Computed values

TiRhAl (P63/mmc) / r2SCAN / volume: 14.6 Å³/atom
AlYN2 (P3m1) / MACE-MPA-0 (machine-learned potential) / volume: 14.4 Å³/atom
MoZrN (Pmn21) / HISS / volume: 13.4 Å³/atom
K2Tl3InI6 (C2) / r2SCAN / volume: 44.0 Å³/atom
CrYF6 (R-3) / PET-OMat-S (machine-learned potential) / volume: 17.5 Å³/atom
HfSiC2 (Pmc21), under biaxial strain of -1.2% in the (001) plane / r2SCAN / volume: 12.5 Å³/atom
D022 VPd3 (I4/mmm) / MACE-MPA-0 (machine-learned potential) / volume: 14.8 Å³/atom; vs measured: volume 14.34 Å³/atom (diffraction)
SnCsBr3 (I4/mcm) / LDA / volume: 36.2 Å³/atom
Ta4W2Ti3 (P-3m1) / MS0 / volume: 16.7 Å³/atom
AlGa4N2As3 (R3m) / r²SCAN+SOC / volume: 17.9 Å³/atom
SnBaK2I6 (R3) / MACE-MPA-0 (machine-learned potential) / volume: 50.6 Å³/atom
LaNiN (P42/mmc) / r2SCAN / volume: 16.4 Å³/atom